CdCa2P2 (space group Cmc21); DFT-r2SCAN; average volume per atom 24 Å3/atom [expt.: volume = 23.95 Å³/atom (296 K, diffraction)]
GaY2Te (space group Cmcm); r2SCAN+rVV10; ΔEf -1.2 eV atom⁻¹
InAsSe3 (space group Cmc21); a fit to the RPA's screening (on r2SCAN's bands); inverse screening length μ 1.22 Å⁻¹
Y4Sb3Se (space group Cmmm); DFT-PBEsol; bulk modulus 69 GPa
Sn4RuMn (space group I422); DFT-r2SCAN; ΔEf -0.1 eV atom⁻¹
InLu3O (space group Pm-3m); DFT-r2SCAN; Wulff shape elongation 1; equilibrium morphology flatness 1; percentage area of the main crystallographic form in the equilibrium habit 59 %; weighted surface energy of the Wulff shape 0.972 J m⁻²; nanoparticle formation energy (size 5 nm) -1.290 eV atom⁻¹; equilibrium morphology sphericity 0.93
RuSeS (space group P213), (100) surface; DFT-r2SCAN; γ_surf 1.1 J m⁻²
Al4Ba7Ge9 (space group Fmm2); r2SCAN+rVV10; ΔEf -0.6 eV atom⁻¹